First-principles data

With HSE06, we obtain for Ag2SnSTe2 [P3m1] a V/N of 24.4 Å^3/atom. With PET-OMat-S (machine-learned potential), we obtain for LaAgBi2 intermetallic [P4/nmm] a V/N of 28.7 Å^3/atom. Measurements on AgAlO2 (P63/mmc) find a volume of 11.09 Å³/atom (diffraction). With LAK, we obtain for 2H-silver aluminium oxide a V/N of 11.4 Å^3/atom. With r²SCAN+D3(BJ), we obtain for LuHBrI [P63mc] a V/N of 23.2 Å^3/atom. With SCAN, we obtain for Ti2Mg intermetallic [I4/mmm] a V/N of 18.6 Å^3/atom. With HISS, we obtain for TaNbPt4Al6 intermetallic [I4/mmm] a V/N of 15.1 Å^3/atom. With PBEsol, we obtain for LaScPt2 [Amm2] a V/N of 21.3 Å^3/atom. With LDA, we obtain for MgMnO2 [P4/mmm] (remark: not the ground state) a V/N of 9.3 Å^3/atom.